Calculated properties

With DFT (PBEsol), we obtain for Pb₂SeTe [R3̄m] a density of 8.363 g/cm³, a mean distance to the nearest neighbour of 3.102 Å, a lattice constant a of 4.434 Å, a lattice constant c of 21.72 Å and a mean distance from the Pb site to its 6 nearest neighbours of 3.137 Å.

Calculations on LiHS [Pmc21] with r2SCAN meta-GGA yield a density of 1.422 g/cm³, a mean distance to the nearest neighbour of 1.721 Å, a lattice constant a of 6.087 Å, a lattice constant b of 3.917 Å, a lattice constant c of 7.839 Å and a shortest distance from Li to another atom of 2.479 Å. Measurements on LiHS (Pmc21) find a = 6.149, b = 3.938, c = 7.834 Å (diffraction, on the paper's own axes). Measurements on LiHS (P42/mmc) find a density of 1.38 g/cm³.

With DFT (PBE), we obtain for B1 niobium carbide a density of 7.735 g/cm³, a mean distance to the nearest neighbour of 2.241 Å, a lattice constant a of 4.483 Å and a mean distance from the Nb site to its 6 nearest neighbours of 2.241 Å. When NbC (Fm-3m) is measured, the density is 7.8 g/cm³ (fcc, pyrolytic deposit) and a = 4.44 Å (NaCl type).

With DFT (PBEsol), we obtain for K₃LiCr₂O₈ [P3̄m1] a density of 2.896 g/cm³, a mean distance to the nearest neighbour of 1.907 Å, a lattice constant a of 5.660 Å, a lattice constant c of 7.363 Å and a mean distance from the Li site to its 6 nearest neighbours of 2.189 Å.

With r2SCAN meta-GGA, we obtain for TiSi₂O₆ [C2] a density of 2.574 g/cm³, a mean distance to the nearest neighbour of 1.640 Å, a lattice constant a of 9.331 Å, a lattice constant b of 4.910 Å, a lattice constant c of 5.636 Å and a β of the conventional cell of 91.10 °.

With DFT (PBE), we obtain for HfSi (hafnium monosilicide) [Cmmm] a density of 9.702 g/cm³, a mean distance to the nearest neighbour of 2.720 Å, a lattice constant a of 3.896 Å, a lattice constant b of 4.781 Å, a lattice constant c of 3.796 Å and a mean distance from the Hf site to its 12 nearest neighbours of 2.952 Å. Experimentally, HfSi (FeB type, Pnma) has a density of 10.27 g/cm³.

Calculations on CuO (cupric oxide) [P4₂/mmc] with DFT (PBEsol) yield a density of 6.170 g/cm³, a mean distance to the nearest neighbour of 1.930 Å, a lattice constant a of 2.895 Å, a lattice constant c of 5.107 Å and a mean distance from the Cu site to its 4 nearest neighbours of 1.930 Å. Experimentally, CuO (tenorite, C2/c) has a density of 6.5 g/cm³.

Calculations on TiW₂NbO₈ [Pmmm] with DFT (PBE) yield a density of 7.731 g/cm³, a mean distance to the nearest neighbour of 1.990 Å, a lattice constant a of 2.831 Å, a lattice constant b of 6.894 Å, a lattice constant c of 7.005 Å and a mean distance from the W site to its 6 nearest neighbours of 2.019 Å.

Calculations on ZrWSi₄ [F222] with DFT (PBEsol) yield a density of 7.307 g/cm³, a mean distance to the nearest neighbour of 2.549 Å, a lattice constant a of 4.808 Å, a lattice constant b of 8.460 Å, a lattice constant c of 8.658 Å and a mean distance from the Zr site to its 14 nearest neighbours of 2.876 Å.

Calculations on Pb₂Ge₂Se₂TeS [Pm] with rVV10 yield a density of 6.355 g/cm³, a mean distance to the nearest neighbour of 2.744 Å, a lattice constant a of 4.717 Å, a lattice constant b of 4.193 Å, a lattice constant c of 11.59 Å and a β of the conventional cell of 90.26 °.

With DFT (PBEsol), we obtain for Mg₄AlSb [R3̄m] a density of 2.722 g/cm³, a mean distance to the nearest neighbour of 2.804 Å, a lattice constant a of 4.688 Å, a lattice constant c of 23.65 Å and a mean distance from the Al site to its 8 nearest neighbours of 2.804 Å.

With DFT (PBE), we obtain for MoSiC₂ [Ima2] a density of 5.222 g/cm³, a mean distance to the nearest neighbour of 1.931 Å, a lattice constant a of 6.346 Å, a lattice constant b of 6.621 Å and a lattice constant c of 8.964 Å.